Crystal	Symmetry	System	Functional	Remark	Result	expt.
Ga2Al5P4Bi3	R3m	-	DFT (r2SCAN)	-	DOS within ~0.4 eV of EF 0.082 states/eV per atom; Voigt–Reuss–Hill shear modulus 35.13 GPa; aggregate Young's modulus Y (VRH) 88.81 GPa; elastic modulus C11 114.0 GPa; elastic modulus C12 40.07 GPa; elastic modulus C13 30.79 GPa	-
Pd4PtCo4	I4/mmm, No. 139	-	EAM (force field)	without LO-TO splitting	highest Γ-point phonon frequency 238 1/cm	-
Ruddlesden-Popper Sr2SnO4	I4/mmm	-1% uniaxial strain along [110]	optB86b-vdW	-	theoretical minimum direct band gap 3.342 eV	unstrained Sr2SnO4 (Cmce): optical gap = 4.6 eV (roughly, at an unstated temperature, by optical absorption)
PdCoAs	F-43m, No. 216	-	DFT (PBEsol)	doubtful: two programs disagree under PBEsol	real refractive index (589 nm) 2.658; real refractive index (193 nm) 2.134	-
Bi2NiRuZr2	I-42d, No. 122	-	DFT (PBEsol)	-	Voigt–Reuss–Hill shear modulus 59.91 GPa; aggregate Young's modulus Y (VRH) 155.8 GPa; elastic modulus C11 223.1 GPa; elastic modulus C12 83.59 GPa; elastic modulus C13 83.43 GPa	-
Al4Cu2Ti	R-3m, No. 166	-	MACE-MPA-0 (machine-learned potential)	-	elastic modulus C44 67.18 GPa; polycrystalline Poisson's ratio ν (Hill average) 0.269; vL (polycrystal) 6.630 km s⁻¹; transverse elastic wave velocity in the polycrystal 3.729 km s⁻¹; Debye temperature from elastic constants 500.9 K	-
BiSF	P63mc, No. 186	-	r2SCAN+D3(BJ)	-	compression modulus 59 GPa	-
GaNiTa	F-43m, No. 216	-	DFT-LDA	doubtful: it includes the strain energy of another functional's geometry	formation enthalpy -0.39 eV/atom	-
Na3PuO4	Fmmm	+3.6% biaxial strain in the (001) plane	DFT (r2SCAN)	doubtful	theoretical Eg 0.00 eV	-
GaZn4Pt2Si	P-6m2, No. 187	-	DFT (r2SCAN)	-	formation enthalpy -0.42 eV/atom	-
CdPb4Se2Te3	R3m, No. 160	-	DFT-LDA	-	directional harmonic mean hole mass ⟨1/mh*⟩⁻¹ 0.557 m0	-
Ag3SO3F3	R3, No. 146	-	SevenNet-0 (machine-learned potential)	-	average volume per atom 17.0 Å³ per atom	-